Relaxed structures from a DFT study of Au on Si's site in HfSiO4 (I41/amd)

They can include metastable forms and reference structures, such as a clean host or a free molecule. Learned potentials proposed many of the starting structures, and made any amorphous part.

A periodic cell (AuHf42O168Si41, charge -3), relaxed in r2SCAN with forces of up to 0.14 eV/Å left:
252
Lattice="-13.1625 0 5.9708 -6.5812 -13.1625 0 3.2906 3.2906 14.927" pbc="T T T"
O -4.495 -8.235 0.337
Si -3.287 -4.943 0.748
O -6.711 -12.89 0.875
O -6.707 -10.237 0.92
O -9.856 -12.749 1.817
O -3.285 -6.158 1.828
O -3.29 -3.724 1.824
Si -6.578 -4.936 2.231
Hf -3.261 -1.629 2.236
Au -5.81 -11.985 2.356
O -7.81 -8.198 2.649
O -1.213 -1.662 2.643
O -5.352 -1.641 2.648
O -5.354 -8.23 2.687
O -11.963 -11.518 3.331
O -7.796 -4.922 3.315
O -5.362 -4.92 3.314
O -7.869 -11.464 3.551
Si -6.601 -8.217 3.731
Hf -9.865 -4.945 3.725
Hf -3.294 -4.933 3.721
Si -6.564 -1.643 3.729
Hf -9.762 -11.51 3.79
O -5.184 -10.807 3.759
O -9.869 -2.875 4.129
O -9.894 -9.418 4.164
O -9.873 -6.995 4.162
O -3.293 -6.985 4.166
O -3.285 -2.872 4.153
O -3.295 -0.443 4.155
O -13.167 -9.444 4.814
O -13.158 -7.017 4.809
O -6.568 -6.963 4.788
O -6.561 -2.86 4.805
O 0.025 -0.455 4.833
O -6.58 -0.434 4.816
O -6.758 -9.322 4.914
Hf -13.156 -11.518 5.209
Hf -6.622 -11.451 5.16
Si -9.886 -8.211 5.242
Hf -13.16 -4.958 5.233
Hf -6.576 -4.929 5.216
Si -9.853 -1.659 5.211
Si -3.29 -1.652 5.228
O -17.626 -11.545 5.619
O -15.223 -11.497 5.626
O -11.082 -4.938 5.638
O -8.651 -4.933 5.638
O -4.505 -4.928 5.638
O -2.069 -4.934 5.643
O -11.126 -11.517 5.689
O -8.681 -11.496 5.784
O -15.229 -8.222 6.294
O -11.107 -8.22 6.318
O -4.498 -8.248 6.295
O -11.065 -1.655 6.285
O -8.631 -1.686 6.28
O -4.506 -1.652 6.312
O -2.081 -1.65 6.317
O -8.695 -8.179 6.352
Hf -13.166 -1.661 6.623
Si -16.434 -11.533 6.736
Hf -13.173 -8.24 6.725
Hf -6.6 -8.217 6.715
Si -9.867 -4.933 6.718
Si -3.29 -4.936 6.713
Hf -6.581 -1.639 6.718
Si -9.927 -11.509 6.775
O -13.167 -10.299 7.146
O -13.155 -6.177 7.136
O -6.585 -6.142 7.126
O -13.169 -3.767 7.106
O -6.576 -3.713 7.129
O -6.585 0.423 7.149
O -6.572 -10.278 7.154
O -0.035 0.404 7.163
O -16.396 -10.298 7.796
O -3.298 -6.152 7.794
O -9.882 -6.143 7.806
O -9.855 -3.722 7.799
O -3.291 -3.723 7.795
O -9.66 0.386 7.766
O -3.34 0.428 7.847
O -9.929 -10.289 7.853
Si -13.17 -11.516 8.223
Si -6.587 -11.519 8.194
Hf -16.464 -8.252 8.226
Hf -9.88 -8.219 8.225
Hf -3.289 -8.236 8.219
Si -13.162 -4.952 8.206
Si -6.584 -4.93 8.203
Hf -9.87 -1.637 8.204
Hf -3.288 -1.641 8.216
O -14.367 -8.201 8.613
O -11.943 -8.224 8.645
O -7.803 -8.22 8.637
O -5.356 -8.216 8.63
O -11.921 -1.759 8.614
O -7.788 -1.671 8.621
O -1.221 -1.659 8.628
O -5.359 -1.648 8.63
O -14.35 -11.492 9.331
O -11.943 -11.516 9.302
O -14.377 -4.944 9.289
O -11.946 -4.945 9.289
O -7.797 -4.935 9.287
O -5.366 -4.935 9.276
O 1.218 1.634 9.273
O -1.219 1.654 9.292
Si -13.169 -8.217 9.71
Si -6.576 -8.226 9.703
Hf -9.873 -4.929 9.699
Hf -3.288 -4.932 9.685
Si 0.003 -1.653 9.694
Si -13.146 -1.635 9.678
Si -6.579 -1.649 9.702
Hf -3.298 1.649 9.721
Hf -16.488 -11.506 9.769
O -16.268 -9.402 10.143
O -9.864 -9.438 10.143
O -9.869 -7.003 10.126
O -3.281 -7.01 10.112
O -9.853 -2.879 10.133
O -3.292 -2.851 10.104
O -9.871 -0.452 10.107
O -3.283 -0.425 10.132
O -13.157 -9.426 10.8
O -6.578 -9.449 10.773
O -13.168 -7.001 10.79
O -6.583 -7.005 10.775
O -13.169 -2.863 10.77
O -6.581 -2.864 10.78
O -6.577 -0.434 10.784
O -0.003 -0.438 10.773
Hf -13.167 -11.512 11.185
Si -16.421 -8.206 11.21
Si -9.865 -8.217 11.209
Si -3.282 -8.226 11.206
Hf -13.163 -4.917 11.192
Hf -6.581 -4.938 11.19
Si -9.867 -1.652 11.198
Si -3.288 -1.647 11.199
Hf 0 1.638 11.174
O -11.088 -4.938 11.607
O -8.656 -4.945 11.607
O -4.508 -4.889 11.561
O -2.067 -4.877 11.551
O -4.505 1.645 11.616
O -2.075 1.64 11.612
O -17.657 -11.695 11.744
O -15.208 -11.531 11.653
O -4.525 -8.216 12.243
O -15.227 -8.183 12.317
O -11.084 -8.216 12.282
O -8.651 -8.221 12.286
O -11.071 -1.661 12.291
O -8.647 -1.642 12.276
O -4.509 -1.645 12.27
O -2.067 -1.65 12.27
Si -3.283 -4.89 12.634
Hf -13.155 -8.218 12.699
Hf -6.567 -8.232 12.696
Si -9.871 -4.944 12.685
Hf -0.001 -1.655 12.684
Hf -13.158 -1.619 12.667
Hf -6.576 -1.645 12.686
Si -9.841 1.6 12.734
Si -3.289 1.638 12.694
O -13.145 -10.295 13.106
O -6.587 -10.321 13.079
O -13.147 -6.147 13.102
O -6.588 -6.143 13.086
O -13.152 -3.713 13.093
O -6.594 -3.717 13.087
O -6.567 0.426 13.105
O -0.01 0.414 13.082
O -3.264 -6.137 13.623
O -3.287 -3.689 13.72
O -16.428 -10.316 13.787
O -9.871 -10.302 13.765
O -9.877 -6.159 13.766
O -9.866 -3.731 13.765
O -9.784 0.405 13.836
O -3.288 0.422 13.768
Hf -9.861 -8.231 14.193
Hf -3.316 -8.2 14.245
Si -13.151 -4.926 14.172
Si -6.592 -4.931 14.172
Hf -9.867 -1.662 14.193
Hf -3.286 -1.667 14.201
Si -6.564 1.646 14.177
Si -0.011 1.628 14.163
O -5.424 -8.239 14.533
O -14.373 -8.229 14.605
O -11.943 -8.226 14.597
O -7.813 -8.23 14.618
O -11.937 -1.651 14.598
O -7.792 -1.667 14.595
O -5.366 -1.647 14.588
O -1.207 -1.641 14.589
O -14.373 -4.935 15.239
O -7.813 -4.94 15.246
O -5.385 -4.902 15.243
O -1.225 1.646 15.243
O 1.199 1.584 15.234
O -11.939 -4.931 15.258
O -5.349 1.643 15.257
O -7.774 1.653 15.258
Hf -3.298 -5.054 15.631
Si -13.156 -8.229 15.681
Si -6.569 -8.229 15.687
Hf -9.864 -4.95 15.678
Si -6.576 -1.66 15.673
Hf -9.861 1.627 15.67
Hf -3.277 1.643 15.679
O -16.452 -9.448 16.092
O -9.877 -9.445 16.086
O -9.88 -7.015 16.087
O -9.87 -2.882 16.088
O -3.288 -2.838 16.07
O -9.869 -0.459 16.097
O -3.288 -0.412 16.092
O -13.153 -9.452 16.747
O -13.157 -7.002 16.744
O -6.581 -6.999 16.744
O -13.153 -2.867 16.747
O -6.574 -0.436 16.742
O -6.584 -2.867 16.758
Si -9.869 -8.231 17.176
Hf -6.56 -4.959 17.168
Hf -13.158 -4.94 17.161
Si -9.869 -1.671 17.172
Hf -6.567 1.641 17.156
O -11.091 1.577 17.529
O -8.645 1.584 17.533
O -11.084 -4.94 17.581
O -8.654 -4.938 17.576
O -4.494 1.642 17.58
O -15.209 -8.229 18.218
O -11.104 -8.231 18.233
O -11.09 -1.674 18.243
O -8.65 -1.671 18.245
Si -9.869 1.597 18.602
Hf -13.169 -8.23 18.678
Si -9.865 -4.944 18.659
O -13.166 -6.143 19.057
O -13.167 -3.722 19.069
O -6.562 2.842 19.053
O -9.879 2.832 19.6
O -9.866 0.381 19.687
Si -13.163 -4.94 20.153
O -11.946 -1.662 20.56

A periodic cell (AuHf16O64Si15, charge +1), relaxed in HSE06 with forces of up to 0.20 eV/Å left:
96
Lattice="6.5812 -6.5812 5.9708 6.5812 6.5812 5.9708 -6.5812 -6.5812 5.9708" pbc="T T T"
O -1.197 -1.573 2.643
O 1.197 -1.571 2.644
Si 0 -1.617 3.744
Hf 3.359 1.641 3.759
O 3.282 -2.845 4.14
O 3.301 -0.422 4.16
O 0.001 -2.861 4.785
O 0 -0.451 4.872
Hf -0.001 -4.937 5.223
Si 3.295 -1.643 5.226
O -4.496 -4.933 5.591
O 4.492 -4.936 5.584
O 4.53 1.646 5.647
O -2.079 -4.936 5.666
O 2.079 -4.937 5.663
O 2.104 1.648 5.729
O 2.093 -1.658 6.313
O 4.517 -1.638 6.291
Si -3.321 -4.938 6.71
Si 3.321 -4.938 6.707
Hf -0.001 -1.673 6.707
Hf 6.583 -1.566 6.682
Hf 6.583 4.88 6.7
O 6.573 -6.12 6.808
O 6.564 -3.717 6.786
Si 3.339 1.645 6.755
O 0.001 -6.143 7.112
O 0.001 -3.731 7.115
O 6.581 0.447 7.148
O 6.582 2.857 7.151
O -3.358 -6.136 7.808
O 3.36 -6.134 7.808
O -3.371 -3.742 7.812
O 3.37 -3.742 7.81
O 3.351 0.425 7.817
O 3.351 2.864 7.818
Hf -3.296 -8.223 8.208
Hf 3.297 -8.222 8.214
Si 0.002 -4.938 8.187
Au 6.594 -4.89 8.21
Hf 3.296 -1.651 8.212
Si 6.582 1.651 8.234
O -1.22 -8.164 8.6
O 1.22 -8.164 8.598
O -1.219 -1.701 8.609
O 1.219 -1.7 8.607
O 5.385 -1.718 8.608
O 7.777 -1.722 8.608
O -1.203 -4.934 9.272
O 1.207 -4.934 9.27
O 5.375 1.645 9.306
O 7.788 1.645 9.307
O 5.386 -4.981 9.621
O 7.786 -4.991 9.627
Si 0.001 -8.176 9.66
Hf 3.227 -4.94 9.731
Si 0.001 -1.687 9.671
Si 6.581 -1.677 9.709
Hf 3.316 1.645 9.718
Hf 9.846 1.645 9.71
O 3.299 -9.427 10.111
O 3.282 -7.002 10.13
O 3.286 -2.874 10.127
O 9.877 -2.873 10.127
O 3.298 -0.447 10.111
O 9.863 -0.449 10.11
O 0.001 -9.412 10.682
O 0 -0.454 10.704
O 0 -6.984 10.769
O 0 -2.878 10.777
O 6.584 -2.858 10.822
O 6.582 -0.438 10.756
Hf 0 -11.514 11.012
Si 3.286 -8.224 11.196
Hf 0.004 -4.93 11.197
Si 3.286 -1.652 11.194
Si 9.877 -1.652 11.195
Hf 6.582 -4.946 11.38
O 2.055 -4.935 11.618
O 4.481 -4.934 11.695
O 2.063 -8.221 12.26
O 4.489 -8.24 12.282
O 2.065 -1.652 12.263
O 11.097 -1.653 12.264
O 4.491 -1.641 12.277
O 8.673 -1.641 12.279
Si 3.246 -4.937 12.724
Hf 6.58 -1.623 12.673
O 6.582 -3.701 13.149
O 6.582 -6.172 13.152
O 3.233 -6.157 13.785
O 3.234 -3.717 13.786
Hf 3.285 -8.232 14.176
Si 6.582 -4.935 14.181
O 5.346 -4.937 15.212
O 7.817 -4.937 15.211

A periodic cell (AuHf16O64Si15, net moment 1 μB), relaxed in HSE06 with forces of up to 0.13 eV/Å left:
96
Lattice="6.5812 -6.5812 5.9708 6.5812 6.5812 5.9708 -6.5812 -6.5812 5.9708" pbc="T T T"
O -1.173 -1.551 2.606
O 1.226 -1.617 2.672
Si -0.001 -1.623 3.733
Hf 3.308 1.614 3.769
O 3.341 -0.453 4.138
O 3.308 -2.877 4.163
O -0.01 -2.868 4.778
O -0.117 -0.467 4.868
Hf 0.001 -4.94 5.219
Si 3.29 -1.653 5.221
O 4.475 -5.06 5.572
O -4.471 -4.823 5.574
O 4.527 1.632 5.646
O 2.075 -4.953 5.663
O -2.07 -4.928 5.664
O 2.108 1.667 5.73
O 2.066 -1.634 6.279
O 4.49 -1.602 6.304
Si -3.316 -4.938 6.708
Si 3.321 -4.943 6.708
Hf -0.021 -1.671 6.699
Hf 6.558 -1.634 6.672
Hf 6.611 4.915 6.673
O 6.946 -6.156 6.793
O 6.219 -3.724 6.793
Si 3.339 1.651 6.754
O 0.005 -6.147 7.115
O 0 -3.734 7.115
O 6.579 0.427 7.141
O 6.587 2.854 7.141
O -3.321 -6.165 7.769
O 3.392 -6.115 7.835
O -3.388 -3.766 7.836
O 3.326 -3.717 7.77
O 3.331 0.438 7.823
O 3.365 2.876 7.81
Hf -3.283 -8.238 8.206
Hf 3.317 -8.207 8.208
Si 0.002 -4.941 8.195
Au 6.586 -4.938 8.206
Hf 3.287 -1.644 8.207
Si 6.584 1.641 8.217
O -1.202 -8.192 8.589
O 1.238 -8.158 8.601
O 7.758 -1.75 8.578
O -1.233 -1.722 8.602
O 1.206 -1.689 8.588
O 5.359 -1.682 8.643
O -1.211 -4.945 9.271
O 1.216 -4.936 9.271
O 5.377 1.643 9.296
O 7.79 1.638 9.297
O 7.8 -5.304 9.619
O 5.368 -4.578 9.618
Si 0.013 -8.185 9.657
Hf 3.277 -4.915 9.741
Si -0.008 -1.696 9.658
Si 6.586 -1.677 9.704
Hf 9.852 1.619 9.71
Hf 3.314 1.664 9.713
O 3.33 -9.406 10.087
O 3.307 -6.99 10.137
O 9.861 -2.89 10.137
O 3.245 -2.848 10.108
O 9.837 -0.476 10.086
O 3.277 -0.422 10.133
O 0.027 -9.416 10.681
O -0.023 -0.465 10.682
O 6.596 -0.432 10.749
O -0.007 -6.997 10.765
O 0.01 -2.884 10.766
O 6.702 -2.832 10.839
Hf 0.003 -11.521 11.061
Si 3.284 -8.222 11.191
Hf 0.003 -4.941 11.193
Si 9.884 -1.659 11.192
Si 3.296 -1.647 11.191
Hf 6.583 -4.941 11.323
O 2.059 -4.932 11.617
O 4.478 -4.965 11.702
O 2.052 -8.245 12.245
O 4.52 -1.665 12.249
O 11.114 -1.636 12.246
O 4.467 -8.269 12.296
O 2.096 -1.698 12.274
O 8.7 -1.613 12.297
Si 3.247 -4.951 12.725
Hf 6.605 -1.629 12.671
O 6.578 -6.173 13.137
O 6.59 -3.708 13.137
O 3.221 -6.177 13.781
O 3.254 -3.737 13.794
Hf 3.268 -8.255 14.174
Si 6.583 -4.94 14.176
O 5.352 -4.946 15.216
O 7.815 -4.934 15.216

A periodic cell (AuHf16O64Si15, charge -1), relaxed in HSE06 with forces of up to 0.14 eV/Å left:
96
Lattice="6.5812 -6.5812 5.9708 6.5812 6.5812 5.9708 -6.5812 -6.5812 5.9708" pbc="T T T"
O 0.466 0.408 0.818
O -1.168 -1.548 2.604
O 1.239 -1.628 2.695
Si -0.003 -1.618 3.736
O 1.238 1.176 3.66
Hf 3.26 1.6 3.776
O 3.372 -0.467 4.131
O 3.317 -2.886 4.182
O -0.014 -2.869 4.779
O -0.166 -0.478 4.879
Hf 0 -4.936 5.224
Si 3.286 -1.65 5.225
O 4.458 -5.102 5.57
O -4.458 -4.771 5.571
O 2.069 -4.952 5.67
O -2.068 -4.923 5.671
O 4.521 1.632 5.652
O 2.105 1.685 5.744
O 2.05 -1.619 6.269
O 4.47 -1.565 6.319
Si -3.318 -4.934 6.714
Si 3.319 -4.939 6.713
Hf -0.034 -1.663 6.7
Hf 6.539 -1.677 6.67
Hf 6.626 4.969 6.675
O 6.113 -3.698 6.79
Si 3.337 1.662 6.761
O 0.005 -6.143 7.122
O -0.003 -3.73 7.122
O 6.575 0.426 7.143
O 6.588 2.864 7.143
O -3.307 -6.175 7.755
O 3.389 -6.105 7.845
O -3.389 -3.768 7.846
O 3.308 -3.699 7.756
O 3.319 0.45 7.835
O 3.367 2.888 7.816
Hf -3.28 -8.239 8.21
Hf 3.327 -8.191 8.213
Si 0.001 -4.937 8.209
Au 6.589 -4.93 8.21
Hf 3.28 -1.635 8.21
Si 6.582 1.645 8.211
O -1.195 -8.199 8.585
O 1.244 -8.151 8.604
O -1.243 -1.724 8.604
O 1.195 -1.674 8.585
O 7.75 -1.745 8.575
O 5.343 -1.662 8.664
O -1.218 -4.943 9.278
O 1.22 -4.929 9.277
O 5.375 1.648 9.297
O 7.787 1.641 9.298
O 5.345 -4.472 9.63
Si 0.018 -8.181 9.658
Hf 3.325 -4.894 9.749
Si -0.017 -1.692 9.659
Si 6.584 -1.673 9.707
Hf 9.855 1.613 9.716
Hf 3.308 1.679 9.72
O 3.339 -9.391 10.085
O 3.309 -6.981 10.145
O 9.854 -2.891 10.144
O 3.212 -2.826 10.101
O 9.825 -0.483 10.084
O 3.264 -0.405 10.151
O 0.039 -9.413 10.675
O -0.041 -0.459 10.675
O -0.013 -6.997 10.767
O 0.013 -2.875 10.768
O 6.747 -2.814 10.849
O 6.596 -0.424 10.751
Hf 0.001 -11.517 11.117
Si 3.277 -8.213 11.195
Hf 0.002 -4.937 11.196
Si 9.886 -1.659 11.196
Si 3.295 -1.641 11.195
Hf 6.58 -4.938 11.274
O 2.061 -4.923 11.624
O 4.478 -4.976 11.717
O 2.045 -8.245 12.245
O 4.531 -1.672 12.239
O 11.117 -1.628 12.247
O 4.455 -8.275 12.306
O 2.111 -1.726 12.288
O 8.709 -1.599 12.307
Si 3.245 -4.954 12.733
Hf 6.613 -1.629 12.674
O 6.575 -6.167 13.136
O 6.59 -3.706 13.135
O 3.214 -6.181 13.788
O 3.262 -3.741 13.805
Hf 3.255 -8.263 14.177
Si 6.581 -4.936 14.181
O 5.351 -4.944 15.226
O 7.812 -4.929 15.226

A periodic cell (AuHf16O64Si15, charge -2, net moment 1 μB), relaxed in HSE06 with forces of up to 0.15 eV/Å left:
96
Lattice="6.5812 -6.5812 5.9708 6.5812 6.5812 5.9708 -6.5812 -6.5812 5.9708" pbc="T T T"
O -1.213 -1.62 2.653
O 1.222 -1.611 2.685
Si -0.01 -1.639 3.732
O 1.374 1.256 3.69
Hf 3.321 1.619 3.833
O 3.376 -0.463 4.144
O 3.293 -2.874 4.167
O -0.008 -2.887 4.783
O -0.081 -0.508 4.888
Hf -0.014 -4.951 5.225
Si 3.286 -1.651 5.224
O 4.429 -5.018 5.562
O -4.503 -4.893 5.63
O -2.091 -4.94 5.658
O 2.05 -4.945 5.667
O 4.534 1.641 5.677
O 2.105 1.689 5.798
O 2.063 -1.644 6.282
O 4.474 -1.56 6.305
Hf 6.555 -1.615 6.617
Si -3.314 -4.944 6.733
Si 3.298 -4.947 6.718
Hf -0.015 -1.67 6.709
Hf 6.58 5.04 6.68
O 6.193 -3.563 6.76
Si 3.343 1.656 6.788
O 6.564 -6.188 6.892
O -0.006 -6.153 7.117
O -0.012 -3.741 7.119
O 6.572 0.454 7.136
O 6.587 2.878 7.15
O -3.286 -6.168 7.785
O 3.317 -6.15 7.797
O -3.299 -3.735 7.817
O 3.326 -3.714 7.764
O 3.336 0.432 7.845
O 3.368 2.874 7.849
Hf -3.299 -8.219 8.21
Hf 3.311 -8.207 8.209
Si 0.02 -4.948 8.209
Au 7.067 -4.452 8.21
Hf 3.299 -1.655 8.21
Si 6.57 1.664 8.212
O -1.212 -8.182 8.575
O 1.229 -8.15 8.572
O -1.228 -1.708 8.598
O 1.215 -1.702 8.586
O 7.783 -1.655 8.603
O 5.35 -1.641 8.636
O -1.191 -4.946 9.284
O 1.233 -4.931 9.271
O 5.365 1.639 9.303
O 7.777 1.633 9.301
O 5.329 -4.955 9.528
Si 0.012 -8.175 9.633
Hf 3.396 -4.937 9.739
Si -0.001 -1.69 9.655
Si 6.574 -1.67 9.687
Hf 3.28 1.648 9.729
Hf 9.848 1.628 9.713
O 3.293 -9.433 10.121
O 3.274 -7.019 10.133
O 3.275 -2.854 10.115
O 9.86 -2.873 10.127
O 9.851 -0.461 10.104
O 3.269 -0.433 10.136
O 0.045 -9.413 10.623
O -0.003 -6.984 10.744
O -0.007 -0.448 10.651
O 0.002 -2.872 10.756
O 6.624 -2.859 10.79
O 6.578 -0.447 10.762
Hf -0.051 -11.533 11.183
Si 3.279 -8.231 11.197
Hf 6.567 -4.987 11.208
Hf 0.031 -4.905 11.195
Si 3.283 -1.654 11.196
Si 9.868 -1.658 11.194
O 2.064 -4.935 11.635
O 4.488 -4.944 11.74
O 2.064 -8.239 12.265
O 4.475 -8.248 12.288
O 2.082 -1.662 12.277
O 4.504 -1.668 12.256
O 11.081 -1.662 12.258
O 8.666 -1.644 12.27
Si 3.246 -4.937 12.736
Hf 6.585 -1.657 12.661
O 6.573 -6.177 13.134
O 6.575 -3.709 13.131
O 3.228 -6.165 13.792
O 3.235 -3.722 13.805
Hf 3.276 -8.242 14.183
Si 6.579 -4.939 14.181
O 5.341 -4.945 15.227
O 7.809 -4.943 15.23

A periodic cell (AuHf16O64Si15, charge -3), relaxed in HSE06 with forces of up to 0.14 eV/Å left:
96
Lattice="6.5812 -6.5812 5.9708 6.5812 6.5812 5.9708 -6.5812 -6.5812 5.9708" pbc="T T T"
O -1.224 -1.623 2.681
O 1.22 -1.641 2.655
Si 0.011 -1.65 3.725
Hf 3.178 1.644 3.778
O 3.277 -2.856 4.156
O 3.326 -0.443 4.155
O -0.001 -2.902 4.775
O 0.111 -0.536 4.893
Hf 0.014 -4.962 5.22
Si 3.292 -1.647 5.224
O -4.432 -4.956 5.569
O 2.085 -4.966 5.631
O 4.484 -4.897 5.62
O -2.052 -4.943 5.663
O 4.527 1.647 5.672
O 2.097 1.653 5.785
O 4.5 -1.665 6.299
O 2.093 -1.635 6.306
Hf 6.585 -1.639 6.625
Si -3.296 -4.938 6.72
Si 3.296 -4.922 6.729
Hf 0.01 -1.671 6.703
Hf 6.584 5.048 6.663
O 6.859 -3.566 6.81
Si 3.342 1.655 6.769
O 6.698 -6.225 6.874
O 0.006 -6.16 7.116
O 0.017 -3.747 7.117
O 6.606 0.453 7.12
O 6.58 2.87 7.142
O -3.308 -6.156 7.778
O 3.27 -6.153 7.776
O -3.316 -3.71 7.769
O 3.11 -3.698 7.771
O 3.342 0.429 7.826
O 3.355 2.873 7.835
Hf -3.313 -8.203 8.205
Hf 3.297 -8.202 8.211
Si -0.009 -4.956 8.21
Hf 3.294 -1.653 8.205
Si 6.591 1.657 8.2
Au 5.878 -4.395 8.265
O -1.232 -8.168 8.572
O 1.208 -8.187 8.572
O -1.232 -1.72 8.569
O 1.211 -1.684 8.59
O 7.798 -1.644 8.632
O 5.352 -1.523 8.622
O 1.194 -4.974 9.292
O -1.225 -4.937 9.266
O 5.383 1.626 9.292
O 7.796 1.628 9.291
O 7.868 -5.015 9.534
Si -0.013 -8.188 9.635
Si -0.019 -1.695 9.641
O 5.191 -5.511 9.682
Si 6.569 -1.667 9.679
Hf 3.303 1.641 9.711
Hf 9.884 1.649 9.717
Hf 3.306 -4.94 9.765
O 3.291 -9.445 10.129
O 3.153 -7.038 10.112
O 3.312 -2.849 10.098
O 9.88 -2.849 10.116
O 3.276 -0.439 10.119
O 9.885 -0.434 10.114
O -0.032 -9.424 10.626
O -0.041 -0.451 10.626
O -0.012 -6.996 10.743
O -0.003 -2.88 10.737
O 6.544 -2.852 10.79
O 6.595 -0.45 10.769
Hf 0.044 -11.547 11.234
Si 3.276 -8.223 11.188
Hf 6.613 -5.002 11.151
Hf -0.014 -4.917 11.186
Si 3.294 -1.652 11.186
Si 9.875 -1.644 11.189
O 2.062 -4.921 11.631
O 4.49 -4.804 11.753
O 4.508 -8.209 12.235
O 2.093 -8.173 12.277
O 2.087 -1.69 12.25
O 8.66 -1.657 12.255
O 4.499 -1.639 12.26
O 11.075 -1.642 12.27
Si 3.252 -4.902 12.737
Hf 6.579 -1.668 12.66
O 6.573 -6.175 13.122
O 6.603 -3.705 13.135
O 3.258 -6.143 13.782
O 3.209 -3.703 13.823
Hf 3.267 -8.234 14.17
Si 6.582 -4.941 14.177
O 7.818 -4.954 15.229
O 5.345 -4.939 15.22

A periodic cell (AuHf16O64Si15, charge +1), relaxed in DD-RSH-CAM:
96
Lattice="6.5812 -6.5812 5.9708 6.5812 6.5812 5.9708 -6.5812 -6.5812 5.9708" pbc="T T T"
O -1.191 -1.581 2.646
O 1.191 -1.578 2.647
Si 0 -1.623 3.743
Hf 3.366 1.64 3.765
O 3.283 -2.839 4.141
O 3.305 -0.43 4.16
O 0 -2.858 4.785
O 0 -0.466 4.87
Hf 0 -4.938 5.225
Si 3.295 -1.643 5.225
O -4.487 -4.934 5.597
O 4.481 -4.936 5.59
O -2.085 -4.936 5.666
O 2.083 -4.937 5.665
O 2.114 1.646 5.723
O 4.525 1.645 5.652
O 2.1 -1.658 6.31
O 4.509 -1.633 6.289
Si -3.317 -4.939 6.711
Si 3.316 -4.938 6.709
Hf 0 -1.673 6.708
Hf 6.58 -1.56 6.674
Hf 6.581 4.874 6.701
O 6.568 -6.106 6.826
O 6.561 -3.712 6.784
Si 3.336 1.644 6.753
O 0 -6.137 7.116
O 0 -3.737 7.12
O 6.582 0.456 7.147
O 6.582 2.85 7.151
O -3.352 -6.131 7.806
O 3.353 -6.13 7.805
O -3.367 -3.749 7.81
O 3.366 -3.748 7.807
O 3.345 0.435 7.816
O 3.345 2.853 7.817
Hf -3.294 -8.224 8.209
Hf 3.294 -8.224 8.21
Si 0.002 -4.938 8.188
Au 6.601 -4.859 8.212
Hf 3.294 -1.65 8.211
Si 6.581 1.651 8.233
O -1.209 -8.168 8.598
O 1.21 -8.167 8.597
O -1.209 -1.692 8.613
O 1.209 -1.691 8.613
O 5.39 -1.714 8.61
O 7.771 -1.718 8.609
O -1.195 -4.934 9.271
O 1.199 -4.934 9.27
O 5.381 1.645 9.303
O 7.782 1.645 9.302
O 5.393 -4.999 9.611
O 7.784 -5.006 9.621
Si 0.001 -8.176 9.659
Hf 3.222 -4.941 9.729
Si 0 -1.679 9.678
Si 6.581 -1.673 9.706
Hf 3.314 1.645 9.719
Hf 9.848 1.644 9.716
O 3.297 -9.42 10.114
O 3.279 -7.011 10.13
O 3.282 -2.867 10.128
O 9.881 -2.867 10.129
O 3.297 -0.456 10.115
O 9.863 -0.457 10.112
O 0.001 -9.4 10.683
O 0 -0.461 10.72
O 0 -6.988 10.763
O 0.001 -2.871 10.776
O 6.583 -2.851 10.812
O 6.582 -0.444 10.754
Hf -0.003 -11.509 11.019
Si 3.286 -8.224 11.196
Hf 0.003 -4.927 11.195
Si 3.284 -1.654 11.195
Si 9.878 -1.654 11.195
Hf 6.584 -4.95 11.372
O 2.061 -4.936 11.62
O 4.471 -4.936 11.684
O 2.071 -8.216 12.26
O 4.48 -8.24 12.281
O 2.072 -1.655 12.264
O 11.09 -1.656 12.263
O 4.483 -1.643 12.274
O 8.68 -1.643 12.275
Si 3.251 -4.937 12.719
Hf 6.582 -1.624 12.669
O 6.582 -6.16 13.148
O 6.582 -3.714 13.143
O 3.24 -6.147 13.783
O 3.241 -3.729 13.784
Hf 3.287 -8.231 14.181
Si 6.582 -4.934 14.181
O 5.359 -4.937 15.215
O 7.804 -4.937 15.217
